At the sX-LDA level, a neutral Sn vacancy (next to 2 S and 4 Se) in Sn2SSe3 in Pmn21 (24-atom cell) shows a computed width of the largest electronic gap close to E_F of 0.566 eV and a computed HOMO-LUMO energy gap ΔE_HL of 0.566 eV. At the r²SCAN level, Al₆B₂N₂As₅P in P1 shows an enthalpy of formation of -0.4 eV/atom. At the DFT-LDA level, a (010)-oriented CrSi₂ surface in Fddd (9.5 Å thick film) shows a maximum local spin moment of 0.941 μB. According to r2SCAN+D3(BJ), a bismuth atom occupying a selenium lattice site (site 3 of 7) in Zr₂Pt₂SSe₇ in P3m1 (on 1 of 21 sublattice sites) has a DOS within ~0.4 eV of E_F of 0.224 states/eV per atom. According to MS-PBEl, Co₄Ni in I4/m (remark: doubtful: it includes the strain energy of another functional's geometry) has an enthalpy of formation of 0.0 eV/atom. According to DFT-LDA, a lead atom occupying a silicon lattice site (site 2 of 2) in SnSiGe₂ in P4̄m2 (on 1 of 6 sublattice sites) has a substitution energy of 0.3 eV. According to PBEsol+SOC, a (001)-oriented CoNi surface in C2/m (3.8 Å thick film) has a total magnetic moment per atom of 1.3 μB/atom. At the rVV10 level, a sheet of La2SnI2 in P-3m1 (3 layers) shows an IP of 4.6 eV. At the GGA-PBEsol level, Co₃Ge₄ in C2/m shows a DOS within ~0.4 eV of E_F of 0.828 states/eV per atom. According to r²SCAN, LaNi₄Ge₂ in I4/mcm has a DOS within ~0.4 eV of E_F of 0.679 states/eV per atom. According to HSE, a (110)-oriented Mn₂NiAl₃ surface in P4/mmm (5.9 Å thick film) has a computed energy gap of 0.0 eV. According to DD-r2SCANH, orthorhombic CdP₂ has a computed width of the largest electronic gap close to E_F of 2.220 eV and a computed HOMO-LUMO energy gap ΔE_HL of 2.220 eV. Experiment gives CdP2 (P43212) a band gap of 2.06 eV (single crystal, 300 K).